First-principles data

compound; symmetry; case; theory; remark; result; experimental value
In5NP3As; #1; P1 ordering; PET-OMat-S (machine-learned potential); -; "G_VRH 31.53 GPa; Young's modulus (Voigt–Reuss–Hill average) 80.80 GPa; highest zone-center phonon frequency of the computed cell 467.4 cm^-1; relative energy vs. Cm ordering -1.222 meV atom⁻¹"; -
In3PAs2; #44; -; PBEsol; doubtful; "G_VRH 26.14 GPa; Young's modulus (Voigt–Reuss–Hill average) 68.34 GPa; νH 0.307; Vickers hardness predicted by an empirical model 3.947 GPa; polycrystalline longitudinal sound velocity 4.197 km/s; shear sound speed (polycrystalline) 2.214 km/s"; -
BP; R3m; -; LDA; -; "G_VRH 50.26 GPa; Young's modulus (Voigt–Reuss–Hill average) 121.6 GPa; elastic stiffness c11 425.9 GPa; elastic stiffness c12 114.4 GPa; elastic stiffness c13 0.15 GPa"; BP (F-43m): shear modulus 136 GPa, Young's modulus 324 GPa
B2 ruthenium aluminide; #221; -; MACE-MPA-0 (machine-learned potential); -; "G_VRH 120.6 GPa; Young's modulus (Voigt–Reuss–Hill average) 298.6 GPa; elastic stiffness c11 354.8 GPa; elastic stiffness c12 107.8 GPa; elastic stiffness c44 118.7 GPa"; shear modulus 106 GPa (polycrystal, experimental column of Table 8), Young's modulus 267 GPa (B2)
HfTiMoN3; #107; -; MACE-MPA-0 (machine-learned potential); -; "G_VRH 109.7 GPa; Young's modulus (Voigt–Reuss–Hill average) 290.3 GPa; elastic stiffness c11 469.5 GPa; elastic stiffness c12 253.5 GPa; elastic stiffness c13 172.1 GPa; elastic stiffness c33 367.5 GPa"; -
In3Al2NP4; #160; -; GFN1-xTB (tight binding); -; "G_VRH 26.61 GPa; Young's modulus (Voigt–Reuss–Hill average) 70.53 GPa; elastic stiffness c11 109.5 GPa; elastic stiffness c12 50.90 GPa; elastic stiffness c13 42.12 GPa; elastic stiffness c33 115.4 GPa"; -
Hg8S7Se; #156; -; PET-OMAD-S (machine-learned potential); -; "G_VRH 13.38 GPa; Young's modulus (Voigt–Reuss–Hill average) 37.20 GPa; elastic stiffness c11 75.68 GPa; elastic stiffness c12 51.60 GPa; elastic stiffness c13 41.89 GPa; elastic stiffness c33 88.05 GPa"; -
barium titanate (BaTiO3); #221; fixed BaSnO3 cell; PET-OMat-S (machine-learned potential); -; "G_VRH 72.47 GPa; Young's modulus (Voigt–Reuss–Hill average) 172.6 GPa; elastic stiffness c11 156.3 GPa; elastic stiffness c12 61.40 GPa; elastic stiffness c44 96.27 GPa; νH 0.191"; "unstrained BaTiO3 (P4mm): shear modulus 38 GPa (ceramic, 298 K, about 99% dense, ultrasonic), Poisson's ratio 0.3 (ceramic, approximate value); unstrained BaTiO3 (cubic, Pm-3m): Young's modulus 120 GPa (ceramic, above Tc), C11 214 GPa, C12 140 GPa, C44 119 GPa"
Ca4P2O; I4/mmm; -; PET-OMAD-S (machine-learned potential); -; "G_VRH 45.79 GPa; Young's modulus (Voigt–Reuss–Hill average) 110.9 GPa; elastic stiffness c11 140.4 GPa; elastic stiffness c12 25.65 GPa; elastic stiffness c13 29.88 GPa; elastic stiffness c33 123.6 GPa"; -
gray tin (tin); -; -; SevenNet-0 (machine-learned potential); -; "G_VRH 11.89 GPa; Young's modulus (Voigt–Reuss–Hill average) 32.20 GPa; elastic stiffness c11 49.97 GPa; elastic stiffness c12 30.14 GPa; elastic stiffness c44 13.43 GPa; νH 0.354"; "C11 69 GPa (inelastic neutron scattering), C12 29.3 GPa (inelastic neutron scattering), C44 36.2 GPa (gray tin, 300 K); Sn (I41/amd): shear modulus 18 GPa, Poisson's ratio 0.34 (polycrystal, rolled); Sn (β, I41/amd): Young's modulus 49.9 GPa (293 K)"
In2Ga3N5; #160; -; PET-OMat-S+D3(BJ) (machine-learned potential); -; "G_VRH 78.96 GPa; Young's modulus (Voigt–Reuss–Hill average) 201.1 GPa; elastic stiffness c11 265.2 GPa; elastic stiffness c12 88.08 GPa; elastic stiffness c13 76.40 GPa; elastic stiffness c33 324.0 GPa"; -
Ta3Si4C5Ge2; #8; -; MACE-MPA-0 (machine-learned potential); -; "G_VRH 68.08 GPa; Young's modulus (Voigt–Reuss–Hill average) 174.3 GPa; νH 0.280; polycrystalline longitudinal sound velocity 5.251 km/s; shear sound speed (polycrystalline) 2.903 km/s; elastic-constant Debye temperature TD 413.5 K"; -
PtAgCu4; #8; -; EAM (force field); -; "G_VRH 28.42 GPa; Young's modulus (Voigt–Reuss–Hill average) 77.70 GPa; νH 0.367; polycrystalline longitudinal sound velocity 3.382 km/s; shear sound speed (polycrystalline) 1.550 km/s; elastic-constant Debye temperature TD 221.0 K"; -
MoMnB4; #47; -; PET-OMat-S (machine-learned potential); -; "G_VRH 133.1 GPa; Young's modulus (Voigt–Reuss–Hill average) 339.3 GPa; highest zone-center phonon frequency of the computed cell 903.4 cm^-1"; -
In4PN3; #215; -; PBEsol; doubtful; "G_VRH 40.00 GPa; Young's modulus (Voigt–Reuss–Hill average) 107.0 GPa; elastic stiffness c11 142.4 GPa; elastic stiffness c12 93.11 GPa; elastic stiffness c44 55.30 GPa; νH 0.337"; -
WAl5; #182; -; PET-MAD-S 1.6 (machine-learned potential); -; "G_VRH 85.95 GPa; Young's modulus (Voigt–Reuss–Hill average) 210.4 GPa; elastic stiffness c11 229.0 GPa; elastic stiffness c12 75.35 GPa; elastic stiffness c13 65.92 GPa; elastic stiffness c33 273.2 GPa"; -